DFT results

As measured, unstrained SrRuO3 (orthorhombic distorted perovskite (GdFeO3 type), Pnma) has a saturation moment per atom of 0.28 μB (high-field magnetization). At the GGA-PBE level, SrRuO3 (Pnma) (+4.5% shear strain between [010] and [001]) shows a net spin moment of 0.39 Bohr magnetons per atom.

In the lab, W0.5Mo0.5S2 (alloy, P63/mmc) shows a band gap of 1.4 eV (photoluminescence at ambient conditions). According to GGA-PBEsol, ordered W0.5Mo0.5S2 (P-6m2) has a theoretical bandgap of 0.75 eV.

According to vdW-DF-cx, AgLiTaNbO6 (R3) (remark: doubtful) has a hole effective mass m_h* harmonically averaged over directions of 1.880 m₀.

At the r²SCAN level, ordered Ta0.5Nb0.5N (P3m1) (at 2.5 GPa) shows an average volume per atom of 12.9 Å^3/atom.

According to r²SCAN, ordered Ni2Ti0.5Zr0.5Si2 (Cmmm) (remark: doubtful: it includes the strain energy of another functional's geometry) has a formation energy from the elements of -0.74 eV atom⁻¹.

At the r²SCAN level, NbWFe2Ga4Ge4 (I-42m) (remark: not the ground state; doubtful: it includes the strain energy of another functional's geometry) shows a formation energy from the elements of 0.03 eV atom⁻¹.

According to GGA-PBE, AgCu2Br3 (Cmcm) has an average electron effective mass of 0.30 m₀.

According to rSCAN, HfTaB2 (P4/mmm) (remark: doubtful: it includes the strain energy of another functional's geometry) has a formation energy from the elements of -0.63 eV atom⁻¹.

Experimentally, CoPt (CuAu type, P4/mmm) has a saturation moment per atom of 1 μB (0 K, ordered state). According to LAK, CoPt (Pm-3m) has a net spin moment of 1.27 Bohr magnetons per atom.

According to LDA, GaAlNP (P3m1) (-3% biaxial strain in the (0001) plane, other dimensions held) has a total energy per atom referenced to zero strain of 25.55 meV per atom and a mean in-plane stress σ_∥ (positive = tensile) of -9.609 GPa.

At the PW91 level, cubic perovskite yttrium orthoaluminate (Pm-3m) shows a hole effective mass m_h* harmonically averaged over directions of 0.744 m₀.

According to GGA-PBEsol, Ta3VSe10 (Cm) (+1% biaxial strain in the (001) plane) has a longest Se bond length in the first coordination shell of 2.585 Å and a (001) out-of-plane strain of -1.074 %.

At the GGA-PBE level, Ta2NbW2C5 (R-3m) (at 10 GPa) shows an average volume per atom of 10.7 Å^3/atom.

According to rev-vdW-DF2, GaB3N2As2 (Pmm2) has a D_calc of 3.878 g/cc, a ⟨d_NN⟩ of 1.643 Å, a length of lattice vector a of 3.136 Å, a cell parameter along the b axis of 6.941 Å, a c-axis lattice parameter of 5.508 Å and a d_avg (As site to first-shell neighbours) of 1.963 Å.

At the vdW-DF-cx level, Nb3Zn (Pmm2) shows a DOS within ~0.2 eV of E_F of 0.948 states/eV per atom.

According to PET-MAD-S 1.6 (machine-learned potential), TaTi3Si4 (Pmmm) (+3% biaxial strain in the (001) plane) has an average volume per atom of 15.3 Å^3/atom.